Simulation summary

AlGa₅PAs₅ in #156, [1-100] axis strained by +1.5%, remaining dimensions unchanged | HSE06@PBE | calculated Eg 1.06 eV
paraelectric antimony sulphoiodide, +2.4% [010] uniaxial strain | r²SCAN+D3(BJ) | calculated Eg 1.81 eV; vs experimental value: unstrained SbSI (paraelectric orthorhombic Pnma): band gap = 1.89 eV (single crystal, 300 K, optical absorption spectroscopy)
ordered PtGe₀.₅Si₀.₅ in #31, biaxially strained by +0.5% in the (010) plane | DFT-PBE | calculated Eg 0.00 eV
SnInAgMg in #216 | DFT-r2SCAN | calculated Eg 0.00 eV
NbLa₃O₇ in #63, -1.2% [100] uniaxial strain | HSE06@PBE | calculated Eg 4.82 eV; vs experimental value: unstrained NbLa3O7 (phase not stated): band gap = 3.9 eV (powder)
NbTaLa₂O₈ in #5, (100) plane strained biaxially by -2.25%, remaining dimensions unchanged | HSE06@PBE | calculated Eg 5.76 eV
CdZnS2 in P3m1, P3m1 order with 12% unlike pairs | DFT-PBEsol | calculated Eg 1.09 eV
AlY₂BN₄ in #8 | GLLB-SC | calculated Eg 3.57 eV
BiGaO₄ in #152 | HSE06@PBE | calculated Eg 2.42 eV
Al₂GaIn₂P₅ in #8, biaxially strained by -3% in the (010) plane | HSE06@PBE | calculated Eg 1.94 eV
Ta₂ScLuO₈ in #3, biaxially strained by -2.25% in the (001) plane | WC | calculated Eg 4.09 eV
NiW in #123, biaxially strained by -0.8% in the (001) plane | DFT-PBEsol | calculated Eg 0.00 eV
In₆PAs₄Sb in #6 | DFT-r2SCAN | calculated Eg 0.00 eV
Ta₂Si₄C₅ in #166, pressurized to 1.5 GPa | rVV10 | calculated Eg 0.00 eV
ordered Ga₀.₅Al₀.₅N in #160, R3m ordering, 50% unlike pairs | PBEsol0 | calculated Eg 4.68 eV
Mo₂W₂S₃Te₅ in #6 | optB88-vdW | calculated Eg 0.53 eV
PbBi2ZrO6 in R3, R3 order with 40% unlike pairs | DFT-HSE06 | calculated Eg 3.17 eV
YGe2SbTe5 in P3m1, at 4 GPa | LDA (VWN) | calculated Eg 0.33 eV
ZrMg₂SiO₆ in #25 | HSEsol | calculated Eg 3.90 eV
hafnium(IV) selenide in #141 | DFT-PBEsol | calculated Eg 0.00 eV; vs experimental value: HfSe2 (1T): band gap = 1.1 eV (indirect)
ZrCl4 in P2/c, +0.75% biaxial strain in the (010) plane | DFT (LDA) | calculated Eg 3.44 eV
AlBiO₃ in #99 | MS2 | calculated Eg 1.91 eV
Na2YAgBr6 in Fm-3m | HSE06@PBE | calculated Eg 3.73 eV
CsAg2Cl3 in Cmcm | DFT-HSE06 | calculated Eg 3.76 eV